With GGA-PBEsol, we obtain for Sc2AlInN4 in Imma (Imma order with 62% unlike pairs) a me* of 0.38 m_0. Calculations on LiGeTaO5 in C2/c with GLLB-SC (remark: doubtful) yield a reciprocal of the direction-averaged inverse hole effective mass of 3.894 m_0. Calculations on NaCl-type tin selenide with DFT-LDA yield an average volume per atom of 26 Å3/atom. As measured, SnSe (Fm-3m) has a volume of 27.27 Å³/atom (diffraction). With r²SCAN, we obtain for NaPF4 in R-3m an enthalpy of formation of -2.1 eV atom⁻¹. Calculations on GaAlP2 in R3m, No. 160 (+2.4% shear strain between [0001] and [1-100]) with GGA-PBEsol yield a me* of 0.26 m_0. Calculations on indium monosulfide (InS) in C2/m, No. 12 (+1% biaxial strain in the (001) plane, other dimensions held) with revPBE+D3(BJ) yield a computed Eg (direct) of 1.286 eV. Experimentally, unstrained InS (Pnnm) has a smallest direct gap of 2.45 eV (single crystal, 290 K, electroreflectance). With GGA-PBEsol, we obtain for wurtzite boron arsenide in P6_3mc, No. 186 a min. optical phonon freq. at Γ (imag. as negative) of 130.1 cm⁻¹. With GGA-PBEsol, we obtain for Li3Ni3AgO8 in R-3m (at 5 GPa) a DOS within ~0.4 eV of EF of 0.519 states/eV per atom, a spin polarisation in the vicinity of the Fermi level of 49.00 % and a maximum atom-resolved spin moment of 0.574 μ_B. With r²SCAN, we obtain for Cu4SSe in Amm2, No. 38 an average volume per atom of 17 Å3/atom. Calculations on ZnMg3 in P6_3/mmc, No. 194 with r²SCAN yield a mass per unit volume of 2.946 g/cm^3, a mean nearest-neighbour distance of 2.947 Å, a lattice constant a of 6.135 Å, a lattice parameter c of 4.782 Å and a mean distance d_avg of the 12 nearest atoms from the Mg site of 3.027 Å. As measured, ZnMg3 (amorphous) has a density of 2.65 g/cm³ (metallic glass). With GGA-PBE, we obtain for cubic BaTiO3 in Pm-3m a me* of 0.60 m_0. Experimentally, BaTiO3 (P4mm) has an electron mass of 6.5 m_e. With r²SCAN, we obtain for CsNC in Amm2, No. 38 (on the lattice of CsNO) a min. optical phonon freq. at Γ (imag. as negative) of 122.2 cm⁻¹. Calculations on O3-sodium nickel oxide in R-3m, No. 166 (at 5 GPa) with GGA-PBE yield an average volume per atom of 10 Å3/atom. Experiment gives NaNiO2 (C2/m) at ambient pressure a volume of 9.98 Å³/atom (diffraction). Calculations on Mg2CdZnO4 in P3m1, No. 156 (+4.5% shear strain between [1-100] and [0001]) with GW (G₀W₀@PBE) yield a computed band-gap energy of 2.1 eV. Calculations on ZrGeSiN4 in Cm, No. 8 with r²SCAN yield a me* of 0.21 m_0. Calculations on BaCaTi2O6 in P4/mmm (+4.5% biaxial strain in the (001) plane) with GGA-PBEsol yield a lattice constant a of 4.094 Å, a lattice parameter c of 7.631 Å, a mass per unit volume of 4.792 g/cm^3, a mean nearest-neighbour distance of 2.132 Å, a shortest Ca–neighbor distance in the first coordination shell of 2.729 Å and a longest Ca–X distance (X = first-shell neighbor) of 2.895 Å.